monoclinic Sc3GaAl2N6 (No. 6), Sc_Al⁰ (site 2 of 2), 24-atom cell, chemical potentials of the pure elements / OFR2 / formation energy -1.6 eV
FeCoNiGa (I-4m2) / PBEsol+DMFT / largest lasting moment of a d shell in the paramagnet 2.330 μB / largest instantaneous moment of a d shell 2.603 μB
tetragonal RuZn3 (100) surface (No. 139), 3.7 Å thin film / LDA (remark: doubtful: it includes the strain energy of another functional's geometry) / surface energy 2.2 J/m²
tetragonal V7Pt (100) surface (No. 139), 6.3 Å thin film / HSE06 / work function 4.8 eV
LaVO4 (P21/c) / DD-RSH-CAM / computed widest gap near the Fermi level 6.909 eV / computed gap between filled and empty levels 6.909 eV; vs observed: band gap 3.5 eV (monoclinic monazite, powder)
tetragonal RuNi4Ga5 (No. 123) / PBEsol / bulk modulus 184 GPa
TiSnS3Se (Pm), sheet, 1 layer / r²SCAN+D3(BJ) / cleavage energy 0.3 J/m²
cubic PtZnIn (110) surface (No. 216), 6.5 Å thin film / HSE06 (remark: doubtful: it includes the strain energy of another functional's geometry) / surface energy 1.0 J/m²